Computed values

At the GFN1-xTB (tight binding) level, Ga<sub>4</sub>AlAs<sub>5</sub> (I-4) shows a cell volume per atom of 24 Å3/atom.
At the PET-MAD-S 1.6 (machine-learned potential) level, Rb<sub>2</sub>Zn<sub>3</sub>GeAs<sub>4</sub> (C222) (+2% biaxial strain in the (001) plane, other dimensions held) shows an elastic strain energy of 4.200 meV per atom and a mean biaxial stress (tension positive) of 1.266 GPa.
At the GGA-PBEsol level, Sn<sub>2</sub>HfZrO<sub>6</sub> (R3m) shows a ΔE<sub>f</sub> of -2.6 eV per atom.
According to PET-OMAD-S (machine-learned potential), TiTaAl<sub>6</sub> (C2/m) has a G<sub>VRH</sub> of 86.35 GPa and a polycrystalline Young's modulus (Hill) of 206.0 GPa.
According to GGA-PBEsol, Ni<sub>3</sub>Cu<sub>3</sub>Sn<sub>2</sub> (R-3m) (at 10 GPa) has a near-Fermi-level density of states (DOS, window half-width ≈ 0.2 eV) of 0.407 states/eV per atom.
At the MACE-MPA-0 (machine-learned potential) level, BaPd<sub>2</sub>PAs (P4/mmm) (+1% biaxial strain in the (001) plane) shows a cell volume per atom of 22 Å3/atom.
According to GGA-PBEsol, Pd3NiGe4 (Pm) (at 2.5 GPa) has a cell volume per atom of 15 Å3/atom.
At the SevenNet-l3i5 (machine-learned potential) level, SnCO<sub>4</sub> (Cc) shows a bulk modulus K of 41 GPa.
At the GGA-PBE level, cubic cesium manganese fluoride (remark: doubtful: it includes the strain energy of another functional's geometry) shows a ΔE<sub>f</sub> of -2.5 eV per atom.
According to GGA-PBEsol, silver antimony sulfide (AgSbS<sub>2</sub>) (R3m) has a conduction-band effective mass of 0.16 m0.
At the SevenNet-0 (machine-learned potential) level, a 2D slab of MgCuCl<sub>4</sub> shows a wavenumber of the lowest-lying optical phonon at the Brillouin zone centre (negative if imaginary) of -34.88 cm⁻¹.
According to MACE-MPA-0 (machine-learned potential), NaCa<sub>2</sub>Nb<sub>3</sub>O<sub>10</sub> (P4/mmm) has a cell volume per atom of 15 Å3/atom.
At the GGA-PBEsol level, Lu<sub>4</sub>Ag<sub>2</sub>LiCuS<sub>8</sub> (Cm) (-0.75% biaxial strain in the (001) plane) shows a longest center-to-vertex distance in the Ag coordination polyhedron of 2.543 Å and a strain component in the direction normal to (001) of 0.601 %.
According to GGA-PBE, B<sub>2</sub>NSb (P-4m2) has a near-Fermi-level density of states (DOS, window half-width ≈ 0.2 eV) of 0.362 states/eV per atom and an average band velocity magnitude at E<sub>F</sub> of 6.364 10⁵ m/s.
According to SevenNet-0 (machine-learned potential), Ba<sub>2</sub>LaVO<sub>6</sub> (C2/m) has a bulk modulus K of 120 GPa.
According to GW (G₀W₀@PBE), NaMgAs (P4/nmm) (-0.75% biaxial strain in the (001) plane) has a theoretical minimum direct energy gap of 1.724 eV.
At the GGA-PBE level, HfTiTe<sub>4</sub> (P-3m1) shows a near-Fermi-level density of states (DOS, window half-width ≈ 0.2 eV) of 0.393 states/eV per atom.
At the SCAN level, Li2BaTa2O7 (I4/mmm) (-1.5% uniaxial strain along [110]) shows a theoretical band-gap energy of 2.6 eV.
At the GGA-PBE level, LaCoNi<sub>8</sub>In<sub>2</sub> (P4/mbm) shows a highest spin magnetic moment among all atomic sites of 1.240 μB.
According to GGA-PBEsol, Cs<sub>2</sub>LiVS<sub>4</sub> (Fddd) (+2.4% uniaxial strain along [010]) has a unit-cell edge length a of 5.786 Å, a unit-cell edge length b of 13.96 Å, a unit-cell edge length c of 23.81 Å, a density ρ of 3.122 g cm⁻³, a mean NN distance of 2.516 Å and a shortest bond length from Cs to its first coordination sphere of 3.506 Å. Measurements on Cs2LiVS4 (Fddd) find a = 5.832, b = 13.61, c = 24.177 Å (X-ray diffraction, on the paper's own axes).
According to GGA-PBEsol, a 2D slab of Sn<sub>6</sub>MgZnO<sub>8</sub> (+1% biaxial strain in its plane) has a theoretical band-gap energy of 2.6 eV.
According to HSE06@PBE, SnBeSSe (P-6m2) (at 4 GPa) has a theoretical minimum direct energy gap of 1.237 eV.
At the vdW-DF-cx level, cubic perovskite BaNbO<sub>3</sub> shows a near-Fermi-level density of states (DOS, window half-width ≈ 0.2 eV) of 0.252 states/eV per atom, a G<sub>VRH</sub> of 93.92 GPa, a polycrystalline Young's modulus (Hill) of 240.7 GPa, a c<sub>11</sub> of 350.6 GPa, a c<sub>12</sub> of 99.94 GPa and a c<sub>44</sub> of 77.33 GPa.
According to LDA, NaLiNb<sub>2</sub>O<sub>6</sub> (R3) has an orientationally averaged effective hole mass (harmonic average) of 2.774 m0.